Simulation summary

V$_4$RhPt intermetallic in F-43m
functional: r2SCAN meta-GGA
mean atomic volume: 13.4 Å3/atom

Co$_7$Cu intermetallic in Fm-3m, keeping the Pd$_7$Cu lattice
functional: PBEsol+SOC
magnetic moment per atom: 1.58 μB/atom

Ti2CoCu in P4/mmm
functional: r2SCAN+rVV10
remark: doubtful
magnetic moment per atom: 0.01 μB/atom

Ag1 Al4 Ni1 Pt1 Rh1 in Pmmm
functional: PET-OMat-S (machine-learned potential)
mean atomic volume: 14.2 Å3/atom

La8 P4 S1 Se2 in C2/m, uniaxial [010] strain of -0.8%
functional: r2SCAN meta-GGA
unit-cell parameter a: 12.05 Å
length of lattice vector b: 11.97 Å
cell length c: 8.538 Å
calculated density: 5.421 g/cc
average nearest-neighbor distance ⟨d$_{NN}$⟩: 2.971 Å
distance from lanthanum to the closest atom in its first coordination shell: 2.936 Å

chalcopyrite CuGaSe2 in I-42d
functional: HSE06 hybrid DFT
theoretical VBM–CBM gap: 1.43 eV
experiment: band gap = 1.68 eV (bulk)

hexagonal close-packed Ru
functional: LAK
D(E) averaged from about 0.2 eV below to about 0.2 eV above E$_F$: 0.830 states/eV per atom
mean magnitude of the group velocity on the Fermi surface: 6.386 10⁵ m/s

copper cadmium tin selenide Cu$_2$CdSnSe$_4$ in Pmm2
functional: DFT-LDA
D(E) averaged from about 0.2 eV below to about 0.2 eV above E$_F$: 0.103 states/eV per atom

Ga4 Se3 Te1 in Cm, uniaxial [010] strain of +1.6%
functional: r2SCAN+D3(BJ)
d$_{max}$ from Te to its first coordination shell: 2.638 Å
average transverse strain: -0.414 %

Pd$_4$NiCuSn$_2$ intermetallic in Pmmm, under +3% shear between [010] and [001]
functional: r2SCAN meta-GGA
remark: without LO-TO splitting
maximum zone-center phonon frequency (no LO-TO splitting): 219 cm^-1

M'-type YTaO$_4$, under +3.6% shear between [100] and [010]
functional: BEEF-vdW
strain energy per atom: 3.182 meV/atom
shear component of the stress tensor: 2.219 GPa

Cu$_7$Ag$_2$ intermetallic in P-31m, under +1.5% shear between [0001] and [1-100]
functional: HSE06 hybrid DFT
theoretical VBM–CBM gap: 0.00 eV

CF$_4$ phase II
functional: B3LYP
theoretical E$_g$^dir: 11.92 eV

S6 Se1 Sn7 in R-3, (11-20) biaxial strain, ε = +2.25%
functional: mBEEF
strain energy per atom: 3.503 meV/atom
average in-plane stress (tensile positive): 0.763 GPa

RhPtCuAl$_6$ intermetallic in P4mm
functional: HSE12s
theoretical VBM–CBM gap: 0.00 eV

NbCu intermetallic in P4/mmm
functional: r2SCAN meta-GGA
heat of formation: 0.09 eV per atom

zirconium bismuth antimonide Zr$_3$Bi$_2$Sb in Cmcm
functional: DFT-LDA
D(E) averaged from about 0.4 eV below to about 0.4 eV above E$_F$: 0.641 states/eV per atom

Mg4MnSe4Te in I-4
functional: r2SCAN meta-GGA
heat of formation: -1.27 eV per atom

CsScS2 in P63/mmc, at 2 GPa
functional: DD-RSH-CAM
theoretical E$_g$^dir: 4.186 eV

magnesium rhodium fluoride MgRhF$_6$ in R-3
functional: GGA-PBEsol
magnetic moment per atom: 0.12 μB/atom

N5 Si1 Zr4 in R-3m
functional: PET-OMAD-S (machine-learned potential)
remark: without LO-TO splitting
maximum zone-center phonon frequency (no LO-TO splitting): 617 cm^-1

zinc-blende AlAs in F-43m, -2% biaxial strain in the (001) plane
functional: PET-OMat-S (machine-learned potential)
mean atomic volume: 23.0 Å3/atom
experiment: unstrained AlAs (F-43m): volume = 22.67 Å³/atom (diffraction)

antifluorite Mg$_2$C, (001) biaxial strain, ε = -0.75%
functional: GGA-PBEsol
remark: doubtful
electron effective mass m*: 0.26 m₀

Ag2 Al1 Cl6 Na1 in #225
functional: MS-B86bl
heat of formation: -0.85 eV per atom

Al6 Se1 Te7 in Pm, pressurized to 0.5 GPa
functional: vdW-DF-cx
remark: doubtful: the average over energy may be far from the value at the Fermi level itself, and can even change the other way
D(E) averaged from about 0.4 eV below to about 0.4 eV above E$_F$: 0.194 states/eV per atom

Fe$_3$Au$_8$ intermetallic in C2/m, FM
functional: r2SCAN+rVV10
magnetic moment per atom: 0.92 μB/atom

N-Nb$_2$O$_5$, (001) biaxial strain, ε = +2%
functional: DFT-LDA
theoretical VBM–CBM gap: 1.63 eV
experiment: unstrained Nb2O5 (phase not stated): band gap = 3.4 eV (approximate)

Br2 I4 In2 Zr1 in C2/m
functional: revTPSS
theoretical VBM–CBM gap: 1.70 eV

calcium magnesium silicide Ca$_2$Mg$_5$Si$_3$ in P4mm
functional: WC
theoretical VBM–CBM gap: 0.00 eV

ScInN2 in P3m1, -3.6% uniaxial strain along [0001], other dimensions held
functional: r2SCAN+rVV10
electron effective mass m*: 0.22 m₀

Zr$_6$FeIn$_5$ intermetallic in Immm
functional: HSE06 hybrid DFT
magnetic moment per atom: 0.20 μB/atom

Co$_3$CuNi$_2$ intermetallic in P3m1, keeping the Co$_3$PtNi$_2$ lattice
functional: r2SCAN meta-GGA
D(E) averaged from about 0.2 eV below to about 0.2 eV above E$_F$: 0.901 states/eV per atom
DOS spin polarization near E$_F$: -69.49 %
maximum atom-resolved spin moment: 1.946 Bohr magnetons